At the r2SCAN level, HfTaSi2 [P4/mmm] shows an a-axis length of 3.700 Å, a cell length c of 5.218 Å, a ρ of 9.661 g/cc and a mean distance to the closest neighbouring atom of 2.609 Å. As measured, unstrained Cu3TaSe4 (P-43m) has a = 5.661 Å (single crystal, 298 K, single-crystal X-ray diffraction). At the PBE level, sulvanite-type Cu3TaSe4 (-0.5% uniaxial strain parallel to [111]) shows an a-axis length of 5.714 Å, a ρ of 6.119 g/cc, a mean distance to the closest neighbouring atom of 2.463 Å, a distance from tantalum to the closest atom in its first coordination shell of 2.461 Å and a maximum first-shell Ta–neighbour separation r_max of 2.461 Å. According to r2SCAN, a sheet of HfTiS2Se2 (+1% uniaxial strain along a shortest lattice vector) has an a-axis length of 3.646 Å, a cell length b of 6.225 Å, a mean distance to the closest neighbouring atom of 2.506 Å, a z_max − z_min of the atomic positions of 2.968 Å, a distance from sulfur to the closest atom in its first coordination shell of 2.454 Å and a maximum first-shell S–neighbour separation r_max of 2.512 Å. At the PBEsol level, InBi [Immm] shows an a-axis length of 3.269 Å, a cell length b of 5.719 Å, a cell length c of 6.209 Å, a ρ of 9.263 g/cc, a mean distance to the closest neighbouring atom of 3.105 Å and a distance from indium to the closest atom in its first coordination shell of 3.105 Å. According to PBEsol, Mg2SiGeN4 [Pc] ((010) biaxial strain, ε = +0.75%) has an a-axis length of 5.126 Å, a cell length b of 5.359 Å, a cell length c of 8.341 Å, a ρ of 3.764 g/cc, a mean distance to the closest neighbouring atom of 1.850 Å and a distance from magnesium to the closest atom in its first coordination shell of 2.074 Å. As measured, unstrained GaAsO4 (P3121) has a = 4.993, c = 11.366 Å (293 K, diffraction). As measured, unstrained GaAsO4 (hexagonal, P3121) has a density of 4.2 g/cm³. At the PBE level, α-GaAsO4 [P3121] ((11-20) biaxial strain, ε = +1.5%) shows an a-axis length of 5.158 Å, a cell length c of 11.83 Å, a ρ of 3.865 g/cc, a mean distance to the closest neighbouring atom of 1.742 Å, a distance from arsenic to the closest atom in its first coordination shell of 1.716 Å and a maximum first-shell As–neighbour separation r_max of 1.720 Å. According to PBEsol, Fe4Co3Ni [Im-3m] has an a-axis length of 5.600 Å, a ρ of 8.678 g/cc and a mean distance to the closest neighbouring atom of 2.425 Å. At the PBE+U level, TlMnZrF7 [Cmcm] shows an a-axis length of 6.771 Å, a cell length b of 11.18 Å and a cell length c of 8.388 Å.